With revPBE+D3, we obtain for neodymium ditelluride (P4/nmm) a formation enthalpy of -1.33 eV per atom. Calculations on FeGe2 (I4/mcm) with BLYP yield a spin magnetic moment of Fe of 1.68 μ_B. When it is measured, the ordered moment is 1.2 μB (tetragonal Al2Cu type, for Fe). With B3LYP, we obtain for Cs₂ZnSn₃Se₈ (P2₁2₁2₁) (remark: it relaxed far from the starting structure) a volume of 40.4 Å³/atom. In experiments on it, the volume is 32.44 Å³/atom (293 K, diffraction). Calculations on rocksalt cobalt monoxide with r²SCAN+D4 yield a spin magnetic moment of Co of 2.50 μ_B. Experiment gives it an ordered moment of 3.8 μB (for Co, bulk). With DFT (LDA), we obtain for lanthanum oxytelluride (I4/mmm) a formation enthalpy of -3.22 eV per atom. With PBE0, we obtain for CoP3 (Im-3) an elastic constant C33 of 354 GPa, an elastic constant C44 of 130 GPa and an elastic constant C66 of 130 GPa. With OFR2, we obtain for Ag₅SbS₄ (Cmc2₁) an a-axis lattice constant of 7.730 Å, a lattice parameter b of 12.225 Å and a c of 8.695 Å. Experiment gives it a = 7.84, b = 12.47, c = 8.54 Å (diffraction, on the paper's own axes). Calculations on PrLuSe₃ (Cmcm) with r²SCAN+D4 yield a formation enthalpy of -2.18 eV per atom.